First-principles data

DFT-HSE06 gives trigonal Sc9Bi3CN2 in P-3m1, #164 an atomic volume of 18.2 Å^3/atom.
DFT-r2SCAN gives hexagonal ZrCoHg in P-62m, #189 (remark: doubtful: the cell isn't fully relaxed) an atomic volume of 17.5 Å^3/atom.
EAM (force field) gives NiFe in P4/nmm (remark: doubtful: it relaxed to a cell whose proportions differ from the given one's by over 8%) an atomic volume of 10.7 Å^3/atom. Experimentally, NiFe (P4/mmm) has a volume of 11.49 Å³/atom (diffraction).
PET-OMAD-S (machine-learned potential) predicts that rhombohedral Bi in R-3m has an atomic volume of 34.4 Å^3/atom. Experiment gives Bi (R-3m) a volume of 34.99 Å³/atom (4 K, diffraction).
DFT-r2SCAN gives orthorhombic CsAsS3 in Immm, #71 an atomic volume of 32.5 Å^3/atom.
PET-OMAD-S (machine-learned potential) predicts that monoclinic Mg3SbAs5 in Cc, #9 has an atomic volume of 22.3 Å^3/atom.
MACE-MPA-0 (machine-learned potential) gives tetragonal Mn2FeCoAl2 in P4mm, #99 an atomic volume of 11.8 Å^3/atom.
DFT-PBEsol predicts that TaMoRh8 in Cmmm has an atomic volume of 14.0 Å^3/atom.
DFT-r2SCAN predicts that orthorhombic titanium monosilicide (TiSi) in Cmmm, #65 has an atomic volume of 14.4 Å^3/atom.
WC gives Y3GeC in Pm-3m an atomic volume of 21.6 Å^3/atom.
LDA+SOC gives CaF2-type uranium dinitride an atomic volume of 11.7 Å^3/atom. As measured, UN2 (Fm-3m) has a volume of 12.40 Å³/atom (diffraction).
MACE-MPA-0 (machine-learned potential) predicts that tetragonal Ti3Co2Al in P4/mmm, #123 has an atomic volume of 14.3 Å^3/atom.
MS1 predicts that SnGeTeS3 in P1 has an atomic volume of 30.9 Å^3/atom.
DFT-PBEsol predicts that orthorhombic CaVCrB6 in Imm2, #44 has an atomic volume of 9.3 Å^3/atom.
DFT-r2SCAN gives cubic ScRhPtZn in F-43m, #216 an atomic volume of 15.3 Å^3/atom.
PET-OMat-S (machine-learned potential) predicts that monoclinic CoCu2Al in C2/m, #12 has an atomic volume of 12.0 Å^3/atom.
DFT-r2SCAN predicts that Sc2S in P4/nmm has an atomic volume of 20.5 Å^3/atom.
r2SCAN+rVV10 predicts that Hf3TiS3Se5 in Pm has an atomic volume of 23.5 Å^3/atom.
DFT-HSE06 predicts that monoclinic Al2B4As3PSb2 in Cm, #8 has an atomic volume of 17.7 Å^3/atom.
DFT-PBEsol predicts that orthorhombic ordered Cd0.4Zn0.6S0.4Se0.6 in Imm2, #44 has an atomic volume of 23.2 Å^3/atom.
DFT-PBEsol predicts that MgPd3Cu2 in P-3m1 has an atomic volume of 13.6 Å^3/atom.
DFT-HSE06 predicts that Mg6SeS2Te3 in P31m has an atomic volume of 28.4 Å^3/atom.
DFT-PBEsol predicts that monoclinic LiMgSc8Ag2Zn4 in P2/m, #10 has an atomic volume of 19.1 Å^3/atom.
DFT-r2SCAN gives HfNbMnCo in F-43m an atomic volume of 15.0 Å^3/atom.
MACE-MPA-0 (machine-learned potential) predicts that MnAl in Pm-3m has an atomic volume of 13.1 Å^3/atom.
PET-MAD-S 1.6 (machine-learned potential) gives monoclinic NbMo3W2CN5 in Pm, #6 an atomic volume of 10.3 Å^3/atom.
DFT-r2SCAN predicts that monoclinic VH4O2ICl in Cm, #8 (remark: not the ground state) has an atomic volume of 15.3 Å^3/atom.
rev-vdW-DF2 gives SnIr2O6 in C2/m an atomic volume of 12.5 Å^3/atom.
r2SCAN+D3(BJ) gives monoclinic ordered GaP0.5Sb0.5 in Cm, #8 an atomic volume of 23.8 Å^3/atom.
DFT-r2SCAN gives trigonal Cu9CoSb2 in P-3m1, #164 an atomic volume of 13.5 Å^3/atom.
DFT-r2SCAN predicts that orthorhombic ordered SrS0.25Te0.125Se0.625 in Immm, #71 has an atomic volume of 30.9 Å^3/atom.
PET-OMAD-S (machine-learned potential) predicts that monoclinic Sc4BBrCl4 in C2/m, #12 has an atomic volume of 20.6 Å^3/atom.